Calculated properties

AgCuGe₂La₂ [P6̄m2, no. 187] / HSE06 (remark: doubtful: it includes the strain energy of another functional's geometry) / formation energy: -0.73 eV/atom
BaCaLi₂P₂ [P3̄m1, no. 164] / HISS / mean electron effective mass: 0.47 m_e
Cd₄S₃SeTe₂Zn₂ [C2, no. 5], (001) in-plane biaxial strain of -1.5% / MACE-MPA-0 (machine-learned potential) / volume: 27.4 Å³/atom
C₃Ge₃Si₂ [Fmm2, no. 42] / HSE12+SOC / theoretical band gap: 1.12 eV
BaGa₃In [I4̄m2, no. 119], +3% biaxial strain parallel to (001), zero out-of-plane strain / PBEsol / lowest optical phonon at the zone centre (negative if imaginary): 49.74 cm⁻¹
ordered Y₂Se₀.₅S₂.₅ [P1̄, no. 2] / PET-OMat-S (machine-learned potential) / volume: 26.6 Å³/atom
CrFeCoSn [F-43m] / PET-OMat-S (machine-learned potential) / volume: 14.0 Å³/atom
AgZnZr₂ [P4/mmm, no. 123] / HSE12s / density of states within about 0.2 eV of the Fermi level: 0.764 states/eV per atom / mean Fermi velocity: 3.885 10⁵ m/s
KB2NbO6 [R-3] / PBEsol / volume: 12.6 Å³/atom
Co2PtNiAlSi [I212121], -0.5% biaxial strain in the (100) plane / PBEsol / density of states within about 0.4 eV of the Fermi level: 0.988 states/eV per atom / energy relative to the unstrained cell: 0.531 meV/atom / mean in-plane stress, positive in tension: -1.324 GPa
Rh₅W [P6̄2m, no. 189] / r2SCAN / resistivity times mean free path, ρλ (along c): 5.262 10⁻¹⁶ Ω m²
CuHfMn₃Zn [R3m, no. 160] / HSE06 / lowest optical phonon at the zone centre (negative if imaginary): 138.1 cm⁻¹
lanthanum niobate [F4̄3m, no. 216] / vdW-DF3-opt1 / theoretical band gap: 4.38 eV; vs measured: LaNbO4 (C2/c): optical gap 4.35 eV (from a fit that allows for excitons, at an unstated temperature, by diffuse reflectance, on a powder)
zinc diarsenide [I4₁22, no. 98] / SevenNet-0 (machine-learned potential) / volume: 22.2 Å³/atom; vs measured: ZnAs2 (P21/c): volume 23.29 Å³/atom (diffraction)
Ca₂CdSe₂Te₂Zn [Pmm2, no. 25] / HISS / theoretical band gap: 2.26 eV
CsP₂RbSr₂ [P4mm, no. 99], lattice fixed to that of CsRbSr₂As₂ / HSE06 / theoretical smallest direct gap: 1.715 eV
CdMgSe₄Zn₂ [P4̄2m, no. 111] / PBEsol (remark: without LO-TO splitting) / highest zone-center phonon frequency: 296 cm-1
BaLi₄P₂ [R3̄m, no. 166] / PBEsol / volume: 18.6 Å³/atom
CdMgSSe₂Zn [C2, no. 5] / LDA (remark: doubtful: it includes the strain energy of another functional's geometry) / energy of mixing from MgCdZnS3 and MgCdZnSe3 in the Imm2 structure: 6.284 meV/atom
ordered Si₀.₅Ge₀.₅ [P6₃mc, no. 186] / r2SCAN / theoretical smallest direct gap: 1.039 eV
lanthanum yttrium oxide [P3m1, no. 156], (0001) in-plane biaxial strain of -1.5% / PBEsol (remark: without LO-TO splitting) / highest zone-center phonon frequency: 491 cm-1
AsGa₃P₂ [Pmm2, no. 25] / HSE06 / theoretical smallest direct gap: 2.168 eV
Al₄As₄InSb [R3m, no. 160] / LAK / hole mass (harmonic mean over directions): 0.280 m_e
La₂NbS₈Ta [C2, no. 5] / HSE06 / density: 4.776 g/cm³ / mean distance to the nearest neighbour: 2.449 Å / lattice constant a: 8.152 Å / lattice constant b: 13.82 Å / lattice constant c: 6.178 Å / β of the conventional cell: 126.1 °